Computed values

Calculations on magnesium telluride in R3m ((0001) biaxial strain, ε = +0.5%) with DFT (PBEsol) yield a lowest ω_opt(Γ) (< 0 if imaginary) of 33.72 cm^-1, an average κL at room temperature of 8.058 W m⁻¹ K⁻¹, an in-plane (⊥ c) lattice thermal conductivity at room temperature of 8.122 W m⁻¹ K⁻¹, a lattice thermal conductivity in the c direction at room temperature of 7.930 W m⁻¹ K⁻¹ and an orientation-averaged phonon thermal conductivity at room temperature for isotopically pure material of 8.278 W m⁻¹ K⁻¹.
With optB88-vdW, we obtain for Br2Cl4Cs2Hf in I4/mmm (remark: doubtful) a directionally averaged hole effective mass (harmonic mean) of 1.407 mₑ.
With r2SCAN meta-GGA, we obtain for NiSiTi in C2/m a ⟨d⟩ from the Ti site to its 16 NNs of 2.882 Å.
With DFT (PBEsol), we obtain for Br2Cl4Cs2Se in I4/mmm a ΔHf of -1.22 eV/atom.
With HSE06 hybrid DFT, we obtain for Al2RhSrZn in I4mm a lowest ω_opt(Γ) (< 0 if imaginary) of 105.8 cm^-1.
With HSE06 hybrid DFT, we obtain for Cu3MoTi4 in P4mm a bulk modulus of 144 GPa.
Calculations on Hf5Sc in P-62m with vdW-DF yield a calculated energy band gap of 0.00 eV.
With vdW-DF-cx, we obtain for CdS3Se2Zn4 in I4mm a near-Fermi-level density of states (DOS, window half-width ≈ 0.2 eV) of 0.095 states/eV per atom.
Calculations on Al3IrRu4Ti2 in P4mm with DFT (PBEsol) yield a ΔHf of -0.79 eV/atom.
Calculations on MoSi2 in P4/mmm with DFT-LDA (remark: without LO-TO splitting) yield a highest-frequency Γ mode without LO–TO splitting of 450 cm^-1. Experimentally, MoSi2 (I4/mmm) has a highest zone-centre phonon of 440 cm⁻¹ (Raman scattering).
Calculations on ordered In0.5Ga1.5Sb in P-3m1 with r2SCAN meta-GGA yield a cell volume per atom of 24.1 A^3/atom.
With r2SCAN meta-GGA, we obtain for AlMoRu in I4mm a cell volume per atom of 14.2 A^3/atom.